Calculated properties

According to LDA, orthorhombic Ti$_2$Pb$_4$Sb$_2$O$_{13}$ (space group Imm2, #44) (biaxially strained by +1.5% in the (100) plane) has a computed smallest direct gap of 1.779 eV. At the GGA-PBEsol level, delta′-NbN (biaxially strained by +0.5% in the (0001) plane) shows a volume of 10.5 Å³/atom. In the lab, unstrained NbN (P63/mmc) shows a volume of 10.55 Å³/atom (diffraction). At the MACE-MPA-0 (machine-learned potential) level, monoclinic ordered Sn$_{0.5}$Si$_2$Ge$_{1.5}$C (space group Cm, #8) (biaxially strained by -2% in the (001) plane) shows a volume of 17.4 Å³/atom. At the PET-OMat-S (machine-learned potential) level, tetragonal CoFeCeGe$_2$ (space group I$\bar{4}$m2, #119) shows a formation energy of -0.53 eV/atom. At the GGA-PBEsol level, ZrHfN2 (space group P4/mmm) shows an elastic constant C13 of 114.8 GPa, an elastic constant C33 of 621.0 GPa, an elastic constant C44 of 122.6 GPa, a Poisson's ratio (Hill average) of 0.253, a longitudinal speed of sound in a polycrystal of 6.852 km/s and a transverse speed of sound in a polycrystal of 3.939 km/s. At the revTPSS level, SiSn (space group F-43m) (remark: doubtful: it includes the strain energy of another functional's geometry) shows an energy relative to the C222 structure of -25.50 meV/atom. At the GGA-PBE level, trigonal AlGa$_4$InP$_6$ (space group P3m1, #156) shows a density of 3.859 g/cm³, a mean distance to the nearest neighbour of 2.401 Å, a lattice constant a of 3.934 Å, a lattice constant c of 19.48 Å and a mean distance from the P site to its 4 nearest neighbours of 2.419 Å. At the GGA-PBE level, trigonal Sn$_3$SeTe$_2$ (space group P$\bar{3}$m1, #164) (biaxially strained by +2.4% in the (0001) plane) shows a volume of 31.8 Å³/atom. According to r²SCAN, tetragonal ordered Ba$_{0.5}$Ca$_{0.5}$HfO$_3$ (space group P4/mmm, #123) (remark: doubtful) has a hole mass (harmonic mean over directions) of 1.239 m_e. According to r²SCAN, tetragonal Ni$_2$CaSi$_2$ (space group I4/mmm, #139) (at 6 GPa) has a density of states within about 0.2 eV of the Fermi level of 0.533 states/eV per atom. At the PBE+D4 level, trigonal ordered Hg$_{0.25}$Cd$_{0.75}$S$_{0.5}$Se$_{0.5}$ (space group P3m1, #156) shows a volume of 27.4 Å³/atom. At the PET-OMat-S (machine-learned potential) level, B2 NiTi shows a longitudinal speed of sound in a polycrystal of 5.502 km/s, a transverse speed of sound in a polycrystal of 2.233 km/s and an elastic Debye temperature of 315.6 K. In the lab, NiTi (P21/m) shows a Debye temperature of 356.5 K (polycrystal, calorimetric, relaxation calorimetry). According to GGA-PBEsol, magnetite (Fe$_3$O$_4$) (biaxially strained by -0.8% in the (001) plane) (remark: doubtful) has a density of states within about 0.4 eV of the Fermi level of 0.450 states/eV per atom. According to LDA, cubic ordered Al$_{0.75}$In$_{0.25}$N (space group Pm$\bar{3}$m, #221) (-2% strain applied along the [110] axis) has an energy relative to the unstrained cell of 5.666 meV/atom and a uniaxial stress, positive in tension of -9.642 GPa. At the GGA-PBE level, CsKNO8I (space group I-4m2) (+2.4% uniaxial strain along [110], other dimensions held) shows a mean distance to the nearest neighbour of 1.822 Å, a shortest distance from Cs to its first shell of neighbours of 3.241 Å and a longest distance from Cs to its first shell of neighbours of 3.488 Å. At the GGA-PBE level, trigonal SnAl$_2$SrO$_6$ (space group P$\bar{3}$m1, #164) shows a mean electron effective mass of 0.38 m_e. At the GGA-PBE level, tetragonal Ti$_5$SiN$_8$ (space group I$\bar{4}$, #82) (+2% strain applied along the [100] axis) shows a hole mass (harmonic mean over directions) of 1.387 m_e, an energy relative to the unstrained cell of 0.911 meV/atom and a uniaxial stress, positive in tension of 1.205 GPa. At the GGA-PBEsol level, rhombohedral Ca$_2$NCl (space group R$\bar{3}$m, #166) shows a lowest optical phonon at the zone centre (negative if imaginary) of 130.0 cm⁻¹ and a mean electronic relative permittivity of 4.743. At the RPBE level, rhombohedral Nb$_2$PbO$_6$ (space group R3, #146) (biaxially strained by +1.5% in the (0001) plane) (remark: doubtful) shows a hole mass (harmonic mean over directions) of 2.312 m_e. According to vdW-DF-C09, FeMoPPb (space group Pm) has a volume of 16.3 Å³/atom. At the PBE0@PBE level, monoclinic ordered Cd$_{0.25}$Zn$_{0.75}$O (space group Cm, #8) shows a computed band gap of 2.71 eV. Experimentally, Cd0.25Zn0.75O (alloy, P63mc) has a band gap of 2.46 eV (film, near-band-edge luminescence). According to LDA (VWN), BiFeO3 (space group R3c) (remark: not the ground state) has a net magnetic moment of 0.57 μB/atom. Experiment gives BiFeO3 (perovskite) a saturation moment per atom of 0.01 μB (in a saturating field, 5 K, weak ferromagnetism of canted antiferromagnet, epitaxial film, SQUID magnetometry). At the GGA-PBE level, CsCl-type ZrCu shows a formation energy of -0.12 eV/atom. According to EAM (force field), hexagonal Pd$_3$Co (space group P6$_3$/mmc, #194) (at 4 GPa) has a volume of 13.8 Å³/atom.